Calculated properties

Experiment gives BaCu2SiSe4 (trigonal) a band gap of 2.62 eV (single crystal). At the HSE level, BaCu2SiSe4 [I222] shows a calculated band gap of 1.50 eV. At the HSE level, Te4Se5 [P3m1] shows a calculated band gap of 0.26 eV. According to r2SCAN+rVV10, AcPtSb [F-43m] has a calculated band gap of 0.00 eV. According to HSE, CuNbCl6 [R3] has a calculated band gap of 1.82 eV. In experiments on VO2 (P21/c), the band gap is 0.6 eV. According to HSE, rutile VO2 has a calculated band gap of 1.85 eV. At the r2SCAN+U level, AgNiF3 [Cmmm] shows a calculated band gap of 1.65 eV. At the r²SCAN level, ThCo4B [P6/mmm] shows a calculated band gap of 0.00 eV. At the r2SCAN+D4 level, P4N3Cl11 [P1] shows a calculated band gap of 3.44 eV. According to HSE, ErI3 [R-3] (remark: 4f levels left out) has a calculated band gap of 3.73 eV. As measured, NaYS2 (R-3m) has a band gap of 4.01 eV (doped, band edge in photoluminescence excitation). According to HSEsol, NaYS2 [R-3m] has a calculated band gap of 3.13 eV. According to GGA-PBE, La6Mg7Ag5 [P-62m] has a calculated band gap of 0.00 eV. According to HSEsol, K2SeBr2Cl4 [I4/m] has a calculated band gap of 2.92 eV. When Cs2SnGeI6 (alloy, R3m) is measured, the band gap is 1.5 eV (film, optical absorption). At the HSE level, Cs2SnGeI6 [Fm-3m] shows a calculated band gap of 0.75 eV. According to r²SCAN, Ag2WS4 [I-42m] has a calculated band gap of 1.47 eV. At the r²SCAN level, Ra2LuBiO6 [Fm-3m] shows a calculated band gap of 2.07 eV. According to HSE, K2W4O13 [P-1] has a calculated band gap of 3.26 eV. At the r²SCAN level, IrIn4 [Im-3m] shows a calculated band gap of 0.00 eV. According to HSE, Nb9O18I10 [P-1] has a calculated band gap of 1.69 eV. According to DD-r2SCANH, Ti2Si3O10 [Fdd2] has a calculated band gap of 6.67 eV. At the r²SCAN level, AlSbOF4 [Cc] shows a calculated band gap of 3.91 eV. At the r2SCAN+rVV10 level, La6PdI10 [P-1] shows a calculated band gap of 0.00 eV. At the r2SCAN+U level, K3MnF6 [P21/c] shows a calculated band gap of 1.71 eV. Experiment gives Ca2Pb (Pnma) a band gap of 0.46 eV (temperature dependence of resistivity). According to HSE, Ca2Pb [Pnma] has a calculated band gap of 0.37 eV. At the HSEsol level, NaInTeSe [I212121] shows a calculated band gap of 2.22 eV. At the HSE level, Cs5Au7As4 [P-3m1] shows a calculated band gap of 1.71 eV. At the r²SCAN level, Er2HgSb2 [P4/nmm] (no spin) (remark: 4f levels left out) shows a calculated band gap of 0.00 eV. At the HSE level, SrSn2P2 [P63/mmc] shows a calculated band gap of 1.04 eV. At the DD-r2SCANH with spin-orbit coupling level, Ba2Lu2O5 [Pbam] shows a calculated band gap of 5.30 eV. At the vdW-DF-cx level, ScRhO3 [R3c] shows a calculated band gap of 1.27 eV. According to r²SCAN, LuHfNbO6 [Cm] has a calculated band gap of 3.13 eV. At the r²SCAN level, LuFeCo [Cmcm] shows a calculated band gap of 0.00 eV. According to r²SCAN, VRuRhZn [F-43m] has a calculated band gap of 0.00 eV.